r2SCAN+D3(BJ) run on TeAsI (C2/m), Se substituting for As, 1 in 12 finished: length of lattice vector a = 13.80 angstrom, unit cell dimension b = 4.106 angstrom, c lattice constant = 9.001 angstrom, avg. dopant–NN distance (5 neighbors) = 2.926 angstrom, change in average atomic volume = -0.297 %
MACE-MPA-0 (machine-learned potential) run on Hf3ZrTi4Al6 (No. 44) finished: average volume per atom = 17.9 A^3/atom
GGA-PBEsol run on Hf4Co7Ge6 (No. 229), nickel substituting for cobalt (6-fold site), 7.14% Ni doping finished: mean density of states in a window of roughly ±0.4 eV centred on E_F = 0.543 states/eV per atom
optB86b-vdW run on rhombohedral lithium niobate (No. 161), hydrogen substituting for lithium, 1 of 14 replaced (remark: doubtful: it includes the strain energy of another functional's geometry) finished: substitutional energy = 2.51 eV
GGA-PBEsol run on tetragonal diiron boride (No. 140) finished: mean density of states in a window of roughly ±0.4 eV centred on E_F = 0.861 states/eV per atom, spin polarisation in the vicinity of the Fermi level = -7.44 %, highest spin magnetic moment among all atomic sites = 1.754 μ_B; vs expt.: ordered moment = 1.9 μB (tetragonal CuAl2-type, for Fe)
HISS run on SrAg2Zn (No. 160), neutral hydrogen interstitial, supercell size: 32 atoms finished: mean density of states in a window of roughly ±0.4 eV centred on E_F = 0.353 states/eV per atom
r²SCAN run on Y4CSeS2 (No. 10) finished: length of lattice vector a = 6.709 angstrom, unit cell dimension b = 3.841 angstrom, c lattice constant = 6.850 angstrom, conventional unit cell angle β = 109.0 degrees
HSE run on Sc4ZrNi5(101) surface (No. 123), film 6.1 angstroms in thickness finished: mean density of states in a window of roughly ±0.2 eV centred on E_F = 0.475 states/eV per atom
SevenNet-l3i5 (machine-learned potential) run on HgAl2SnO6 (No. 148) finished: C11 = 263.7 GPa, C12 = 86.79 GPa, C13 = 48.06 GPa, C33 = 179.6 GPa, C44 = -6.98 GPa, maximum zone-centre phonon frequency ω_max of the modelled cell = 596.1 cm-1
PET-MAD-S 1.6 (machine-learned potential) run on RbCl2F(110) surface (No. 123), film 14.0 angstroms in thickness finished: surface energy per unit area = 0.12 J m-2
N12 run on Nb3MoAl2C2 (No. 156), tantalum substituting for niobium (site 1 of 3), 1 of 12 replaced finished: mean density of states in a window of roughly ±0.4 eV centred on E_F = 0.397 states/eV per atom
HSE run on magnesium telluride (MgTe) (No. 216), hafnium substituting for magnesium, 1 of 16 replaced finished: theoretical largest E_g near the Fermi energy = 2.489 eV, theoretical energy of the lowest unoccupied state relative to the highest occupied state = 0.752 eV, net magnetic moment of the simulation cell (spin only) = 2 μ_B, highest spin magnetic moment among all atomic sites = 1.150 μ_B; vs expt.: undoped MgTe (zincblende, F-43m): band gap = 3.4 eV (direct, low temperature)
rVV10 run on Nb2W2S7Se (No. 1), neutral selenium-on-sulfur antisite (site 5 of 7), supercell size: 24 atoms finished: mean density of states in a window of roughly ±0.4 eV centred on E_F = 0.515 states/eV per atom
HSE run on Ca5Ga3 (No. 69), sodium substituting for calcium (4-fold site), 1 of 20 replaced (remark: doubtful: it includes the strain energy of another functional's geometry) finished: substitutional energy = 0.59 eV
r²SCAN run on Pb4SnSSe4 (C2/m) (remark: doubtful) finished: hole conductivity effective mass (directional harmonic mean) = 0.118 m₀
GGA-PBEsol run on KAgCdSe2 (No. 2), copper substituting for silver (site 2 of 2), 1 of 6 replaced finished: theoretical largest E_g near the Fermi energy = 1.489 eV, theoretical energy of the lowest unoccupied state relative to the highest occupied state = 1.489 eV
HSE run on Cd5OS4(100) surface (No. 119), film 8.1 angstroms in thickness (remark: doubtful: the cells may differ in a second way, such as a distortion that only some of them made, so their differences needn't come from the stated change) finished: ionization potential (IP) = 6.36 eV
HISS run on CaAg2Ga (No. 166) finished: mean density of states in a window of roughly ±0.2 eV centred on E_F = 0.285 states/eV per atom, average Fermi velocity = 10.59 10⁵ m/s
HSE12 run on AgGa2AsSe2 (No. 119) finished: theoretical VBM–CBM gap = 1.18 eV
HSE run on Sr2InSn (No. 11), lanthanum substituting for strontium (next to 4 In and 3 Sn), 1 of 16 replaced finished: mean density of states in a window of roughly ±0.4 eV centred on E_F = 0.402 states/eV per atom
OFR2 run on VCrRuGa (No. 216) (remark: doubtful: it includes the strain energy of another functional's geometry) finished: heat of formation = -0.27 eV atom⁻¹
GGA-PBEsol run on CaBi2RuO6 (R3) finished: mean density of states in a window of roughly ±0.4 eV centred on E_F = 0.366 states/eV per atom, spin polarisation in the vicinity of the Fermi level = -68.73 %, highest spin magnetic moment among all atomic sites = 1.135 μ_B
HSE12 run on GeBi2Se4 (R-3m), sheet, 2 layers finished: ionization potential (IP) = 5.92 eV
GGA-PBEsol run on Ba2AuO4(001) surface (No. 139), film 19.3 angstroms in thickness finished: mean density of states in a window of roughly ±0.2 eV centred on E_F = 0.137 states/eV per atom
r²SCAN run on AgRh3Ni4Pt (Cm) finished: heat of formation = 0.09 eV atom⁻¹
HSE run on ordered Cd0.5Hg0.5Se(010) surface (No. 8), film 8.7 angstroms in thickness finished: ionization potential (IP) = 6.02 eV
HISS run on Fe4Pt(110) surface (No. 87), film 13.8 angstroms in thickness finished: net spin moment = 2.56 Bohr magnetons per atom
r²SCAN run on Zr3SiO8 (No. 121), nitrogen substituting for oxygen (4-fold site), 1 of 32 replaced finished: substitutional energy = 5.34 eV
LDA run on Zr4NbPd3 (P4/mmm), (110) surface, 12.0 Å film (remark: doubtful: it includes the strain energy of another functional's geometry) finished: surface energy per unit area = 1.96 J m-2
r²SCAN run on La5Y3S8 (No. 166), neutral yttrium-on-lanthanum antisite (site 1 of 3), supercell size: 32 atoms finished: theoretical energy of the lowest unoccupied state relative to the highest occupied state = 0.000 eV
HISS run on Y2ScZr3N6 (No. 12), neutral nitrogen monovacancy (site 2 of 2), supercell size: 36 atoms finished: mean density of states in a window of roughly ±0.4 eV centred on E_F = 0.199 states/eV per atom
HSE run on Sr3Mg2Au3Sn(110) surface (No. 38), film 8.2 angstroms in thickness finished: mean density of states in a window of roughly ±0.2 eV centred on E_F = 0.422 states/eV per atom